Q: What does DFT (PBE) give for MnCo3 (R-3m, no. 166)?
A: The electronic DOS in a window of about ±0.4 eV centered on the Fermi energy is 1.257 states/eV per atom, the degree of spin polarisation around EF is -32.85 % and the maximum local spin moment is 2.636 μB.
In the lab, Co0.75Mn0.25 (alloy, Fm-3m) shows an ordered moment of 0.6 μB (for Co, average moment).

Q: What does PBE0@PBE give for the (110) surface of cubic CsO4Cl (5.7 Å film) (remark: doubtful: the cells may differ in a second way, such as a distortion that only some of them made, so their differences needn't come from the stated change)?
A: The valence band maximum below the vacuum level is 8.71 eV.

Q: What does r2SCAN meta-GGA give for the (110) surface of InGaP2 (Pmn21, no. 31) (3.6 Å film)?
A: The surface formation energy is 0.82 J/m^2.

Q: What does DFT-LDA give for V_Mg (q = 0) in MgCd2ZnO4 (Amm2, no. 38) (32-atom cell)?
A: The net spin magnetisation per cell is 1.927 μB and the maximum local spin moment is 0.437 μB.